Calculated properties

GGA-PBEsol predicts that Fe$_4$Co$_3$Ni in Cmmm (-1.5% biaxial strain in the (001) plane, other dimensions held) has a net magnetic moment μ of 2.06 μB/atom.

GGA-PBEsol predicts that a freestanding sheet of TiSe$_2$ (on the lattice of TiS2) has a DOS near E$_F$ (about ±0.2 eV) of 0.348 states/eV per atom.

PBEsol0 gives GeSi$_3$ in P3m1 (+1% biaxial strain in the (10-10) plane) a calculated band gap of 1.56 eV.

r²SCAN predicts that CaFe$_2$P$_2$ in I4/mmm has a formation energy from the elements of -0.73 eV/atom.

r²SCAN predicts that ScAl$_2$InO$_6$ in R3 has a calculated minimum vertical band gap of 4.194 eV.

PBEsol0 predicts that ScInN$_2$ in R$\bar{3}$m has a calculated band gap of 3.71 eV.

GGA-PBE gives In$_2$AlGaP$_3$As in Pmm2 (at 2 GPa) (remark: without LO-TO splitting) a highest phonon wavenumber at q = 0 (without LO–TO splitting) of 396 cm-1.

GGA-PBEsol predicts that a freestanding sheet of VSeTe (remark: doubtful: the smearing may have much effect on the result) has a net magnetic moment μ of 0.28 μB/atom.

GGA-PBEsol predicts that Ca$_2$Cr$_2$O$_5$ in Pbam (remark: not the ground state) has a net magnetic moment μ of 0.66 μB/atom.

PBE+U gives Fe$_4$PbMn$_3$O$_{12}$ in Immm an atomic volume of 10.8 Å^3/atom.

GGA-PBE gives ZnSiN$_2$ in P3m1 a single-crystal elastic constant C13 of 78.05 GPa, a single-crystal elastic constant C33 of 369.2 GPa, a single-crystal elastic constant C44 of 72.43 GPa, a Poisson's ratio ν$_H$ in the Hill approximation of 0.269, a polycrystalline longitudinal sound velocity of 7.867 km/s and a polycrystalline shear wave velocity of 4.424 km/s.

PET-OMAD-S (machine-learned potential) predicts that In$_7$AlAs$_8$ in Pmm2 (+4.5% biaxial strain in the (001) plane) has an atomic volume of 28.4 Å^3/atom.

PBE+D3(BJ) gives WMo2VSe8 in P-6m2 (+0.5% biaxial strain in the (0001) plane) a DOS near E$_F$ (about ±0.4 eV) of 0.169 states/eV per atom, a spin polarization around the Fermi energy of -23.15 % and a largest atomic spin magnetic moment of 0.802 μB.

rSCAN gives tetragonal WSi$_2$ a DOS near E$_F$ (about ±0.2 eV) of 0.068 states/eV per atom.

r²SCAN gives cubic LaAlO3 in Pm-3m (+1.6% uniaxial strain along [111]) a strain energy per atom of 3.240 meV per atom and a uniaxial stress (tension positive) of 6.205 GPa.

MACE-MPA-0 (machine-learned potential) gives O3-type NaCrS$_2$ in R$\bar{3}$m a min. optical phonon freq. at Γ (imag. as negative) of 135.0 cm-1.

HSE06@PBE gives GeSi$_2$O$_6$ in C222 (-2% biaxial strain in the (100) plane) a calculated band gap of 6.45 eV.

PET-OMat-S (machine-learned potential) predicts that WIrO6 in P4/mmm has an atomic volume of 14.0 Å^3/atom.

MACE-MPA-0 (machine-learned potential) gives Cd$_6$Se$_5$Te in R3 (+2% uniaxial strain along [0001], other dimensions held) a strain energy per atom of 2.540 meV per atom and a uniaxial stress (tension positive) of 1.290 GPa.

MACE-MPA-0+D3(BJ) (machine-learned potential) gives BiAlO$_3$ in P4mm an atomic volume of 12.0 Å^3/atom.

PBE+D3(BJ) predicts that In$_4$Se$_3$S in P$\bar{6}$m2 has an atomic volume of 28.4 Å^3/atom.

GGA-PBE gives InGaN$_2$ in P$\bar{4}$m2 an atomic volume of 14.0 Å^3/atom.

SevenNet-l3i5 (machine-learned potential) predicts that In$_5$GaN$_6$ in Cm has a formation energy from the elements of -0.02 eV/atom.

PET-OMat-S (machine-learned potential) predicts that NiCuIn$_4$ in I422 has a bulk elastic modulus of 71 GPa.

optB88-vdW predicts that MoIrSi in F$\bar{4}$3m (remark: without LO-TO splitting) has a highest phonon wavenumber at q = 0 (without LO–TO splitting) of 274 cm-1.

GGA-PBEsol gives TiSiO4 in P2 (-3.6% uniaxial strain along [010]) an atomic volume of 16.0 Å^3/atom.

r2SCAN+D3(BJ) predicts that VGe$_2$Sb in P3m1 (at 6 GPa) has an a-axis lattice constant of 3.783 Å, a cell parameter along the c axis of 19.74 Å, a ρ of 6.476 g/cm³, a mean NN distance of 2.542 Å, a minimum first-shell distance around Ge of 2.431 Å and a distance from germanium to the furthest atom in its first coordination sphere of 2.790 Å.

revPBE predicts that L13 Pt$_3$Cu (remark: doubtful: it includes the strain energy of another functional's geometry) has a formation energy from the elements of -0.09 eV/atom.

GGA-PBEsol gives Sr$_2$RuNbO$_6$ in P4/mmm (at 1.5 GPa) an atomic volume of 12.3 Å^3/atom.

r²SCAN predicts that Ba$_3$Ti$_2$SnO$_9$ in Cmmm (+1.2% uniaxial strain along [100]) has a CBM effective mass of 2.13 m_e.

GGA-PBE gives Ba$_2$ZrTiO$_6$ in Fm$\bar{3}$m (+1% uniaxial strain along [110]) a calculated band gap of 2.21 eV. Experimentally, unstrained Ba2ZrTiO6 (alloy, Pm-3m) has a band gap of 3.3 eV (diffuse reflectance).

rev-vdW-DF2 predicts that WSeTe in P6$_3$mc has a min. optical phonon freq. at Γ (imag. as negative) of 13.38 cm-1.